Calculated properties

hexagonal ordered Mo₀.₅W₀.₅S₂ (space group #187)
functional: PBE+D3(BJ)
atomic volume: 17.3 Å³/atom

andalusite (Al₂O₅Si), (001) biaxial strain, ε = -2.25%
functional: rigid-ion Morse (force field)
atomic volume: 10.2 Å³/atom
experiment: unstrained Al2O5Si (Pnnm): volume 10.69 Å³/atom (diffraction)

alpha-quartz silicon(IV) oxide (space group #154), (0001) biaxial strain, ε = -1.2%
functional: non-SCC DFTB (tight binding)
atomic volume: 12.0 Å³/atom
experiment: unstrained SiO2 (P3221): volume 12.57 Å³/atom (diffraction)

cubic CrMoO₆Sr₂ (space group #225)
functional: PET-OMat-S (machine-learned potential)
atomic volume: 12.6 Å³/atom